First-principles data

Q: What does GW (G0W0 from PBEsol) give for rhombohedral Zn5S2SeTe2 [R3m] (uniaxial ε_[1-100] = +1.5%, ε⊥ = 0)?
A: The calculated smallest direct gap is 1.142 eV.

Q: What does DD-RSH-CAM give for Ba3CaSe4 [P4/mmm]?
A: The calculated smallest direct gap is 3.393 eV.

Q: What does N12-SX give for trigonal ordered In0.375Ga0.625N [P3m1]?
A: The calculated smallest direct gap is 1.616 eV.

Task: estimate the PBEsol+D3(BJ) result for rhombohedral AlInPAs [R3m] (-1% isotropic strain within the (0001) plane).
Answer: calculated smallest direct gap 1.352 eV

Q: What does DFT-HSE06 give for Tl2LiAgThO4 [Cm]?
A: The calculated smallest direct gap is 3.049 eV.

Task: estimate the evGW0@r2SCAN result for cubic LaBa2AsO6 [Fm-3m].
Answer: calculated smallest direct gap 5.950 eV

Task: estimate the DFT-HSE06 result for orthorhombic Ga2Al3PAs4 [Imm2] (under 0.5 GPa pressure).
Answer: calculated smallest direct gap 2.095 eV

Task: estimate the DFT-HSE06 result for cristobalite-type PNO [I2_12_12_1] (+1.6% axial strain in the [100] direction).
Answer: calculated smallest direct gap 7.253 eV

Task: estimate the CAM-B3LYP result for rhombohedral TaLaSr2O6 [R-3] (at the lattice parameters of Ca2LaTaO6).
Answer: calculated smallest direct gap 8.884 eV

Task: estimate the evGW0@r2SCAN result for TlBiSe2 [R3m].
Answer: calculated smallest direct gap 0.902 eV

Task: estimate the DD-PBE0+SOC result for tetragonal SnAgBaNaS4 [I-4].
Answer: calculated smallest direct gap 3.003 eV

Task: estimate the DFT-HSE06 result for Cs2AgAs [Cmcm] (+1.5% biaxial strain in the (001) plane).
Answer: calculated smallest direct gap 1.721 eV

Task: estimate the DFT-PBEsol result for Pb2SeTe [R-3m].
Answer: calculated smallest direct gap 0.418 eV
Experiment gives PbSe0.5Te0.5 (alloy, Fm-3m) a band gap of 0.3 eV (300 K, optical gap).

Q: What does DFT-HSE06 give for Ca6SeTe3S2 [C2]?
A: The calculated smallest direct gap is 2.863 eV.

Task: estimate the TASK result for geikielite (magnesium metatitanate) [R-3].
Answer: calculated smallest direct gap 4.640 eV
Measurements on it find a band gap of 3.7 eV (geikielite).

Task: estimate the DFT (LDA) result for BaMg2SeS2 [Immm] (-3% uniaxial strain along [001]).
Answer: calculated smallest direct gap 1.634 eV

Q: What does mBJ give for tetragonal zinc aluminum selenide (ZnAl2Se4) [I-42m] (-2% isotropic strain within the (110) plane)?
A: The calculated smallest direct gap is 2.877 eV.
As measured, unstrained ZnAl2Se4 (I-4) has a band gap of 3.52 eV (13 K, optical energy gap).

Task: estimate the DFT-HSE06 result for tetragonal Zn2HgCdS4 [I-42m] (at the lattice parameters of MgHgZn2S4).
Answer: calculated smallest direct gap 2.118 eV

Task: estimate the DFT-HSE06 result for rhombohedral Al3GaInSb5 [R3m].
Answer: calculated smallest direct gap 0.796 eV

Q: What does rVV10 give for AlS [P63/mmc]?
A: The calculated smallest direct gap is 2.411 eV.

Q: What does DD-r2SCANH give for triclinic Bi4O7 [P-1] (+1.5% isotropic strain within the (100) plane)?
A: The calculated smallest direct gap is 2.783 eV.
In experiments on unstrained Bi4O7 (P-1), the band gap is 1.82 eV (powder, UV-vis diffuse reflectance).

Q: What does DFT-PBEsol give for monoclinic NbTaMg4N6 [Cm] (under 7.5 GPa pressure)?
A: The calculated smallest direct gap is 1.799 eV.

Task: estimate the B1WC result for triclinic cesium tribromide (CsBr3) [P-1].
Answer: calculated smallest direct gap 2.762 eV

Task: estimate the DFT (LDA) result for cubic CdCaNaSb [F-43m].
Answer: calculated smallest direct gap 0.268 eV

Q: What does TM give for rhombohedral InSiP [R3m]?
A: The calculated smallest direct gap is 0.962 eV.

Q: What does HSE12 give for orthorhombic Be4Li4AsP3 [Imm2]?
A: The calculated smallest direct gap is 2.367 eV, the hole mass (harmonic mean over directions) is 0.396 m_e, the shear modulus (Hill average) is 43.99 GPa, the Young's modulus (Hill average) is 105.3 GPa, the Poisson's ratio (Hill average) is 0.197 and the longitudinal speed of sound in a polycrystal is 7.211 km/s.

Q: What does GW (G0W0 from HSE06) give for trigonal ZrTi2Sr3O9 [P-3m1] (+1.2% isotropic strain within the (0001) plane)?
A: The calculated smallest direct gap is 4.354 eV.

Task: estimate the DFT-HSE06 result for trigonal ordered Sc0.25Al0.75N [P3m1] (under biaxial strain of -3% in the (0001) plane, other dimensions fixed).
Answer: calculated smallest direct gap 4.152 eV

Task: estimate the DFT-HSE06 result for tetragonal magnesium sulphide (MgS) [P4_2/mnm] (+1% isotropic strain within the (110) plane).
Answer: calculated smallest direct gap 4.378 eV

Q: What does DFT-HSE06 give for rhombohedral SbInF6 [R-3] (at the lattice parameters of SbRhF6) (remark: doubtful: it relaxed to a cell whose proportions differ from the given one's by over 8%)?
A: The calculated smallest direct gap is 4.818 eV.

Task: estimate the N12 result for Li3Ag2AuAt6 [P31m].
Answer: calculated smallest direct gap 0.887 eV

Q: What does DFT (LDA) give for trigonal ordered ZnSe0.625Te0.375 [P3m1]?
A: The calculated smallest direct gap is 0.271 eV.